Simulation summary

With PBEsol, we obtain for Li2NbO4Ta (P-3m1, trigonal) (superlattice with 2/2 periodicity) a bulk modulus B0 of 169 GPa. With PET-OMat-S (machine-learned potential), we obtain for As3LiTi2 (P-4m2, tetragonal) a bulk modulus B0 of 93 GPa. With EAM (force field), we obtain for Au2CuPt (Cmmm, orthorhombic) a bulk modulus B0 of 183 GPa. With PBEsol, we obtain for Pd4CuIn3 (P4/mmm) a bulk modulus B0 of 149 GPa. With PBEsol, we obtain for Ca2F6Zn (P-3m1, trigonal) a bulk modulus B0 of 96 GPa. With r2SCAN+rVV10, we obtain for F4In2Sr (I4/mmm, tetragonal) a bulk modulus B0 of 35 GPa. With MACE-MPA-0 (machine-learned potential), we obtain for NiYZr2 (P4mm, tetragonal) a bulk modulus B0 of 80 GPa. With HSE06, we obtain for AlGa2Pd4Sc (P4/mmm, tetragonal) a bulk modulus B0 of 147 GPa. With PBEsol, we obtain for AuCu2Pd6Zn3 (Cmmm, orthorhombic) a bulk modulus B0 of 176 GPa. With PET-OMAD-S (machine-learned potential), we obtain for monoclinic BaCO3 a bulk modulus B0 of 51 GPa. When BaCO3 (Pnma) is measured, the bulk modulus is 48 GPa (powder, high-pressure X-ray diffraction). With PBEsol, we obtain for KNaIn2IBr3 (Pm) a bulk modulus B0 of 18 GPa. Calculations on LaNbO6Sr2 (R-3, rhombohedral) with PBEsol yield a bulk modulus B0 of 125 GPa.